CaHAsO4·H2O (Pbcn): theory against experiment

Volume
- calculated, r2SCAN+rVV10: 10.69 Å³/atom
- lab: 11.07 Å³/atom (diffraction)

Formation energy
- calculated, r2SCAN+rVV10: -1.76 eV/atom
- lab: -1715.4 kJ/mol for CaHAsO4(H2O), or -1.7779 eV/atom (formation enthalpy)
- lab: -410 kcal/mol for CaHAsO4(H2O), or -1.78 eV/atom (formation enthalpy, 298 K)

Density
- calculated, r2SCAN+rVV10: 3.08 g/cm³
- lab: 2.967 g/cm³ (haidingerite, 298 K)
- lab: 2.96 g/cm³ (haidingerite)
- lab: 3 g/cm³ (haidingerite)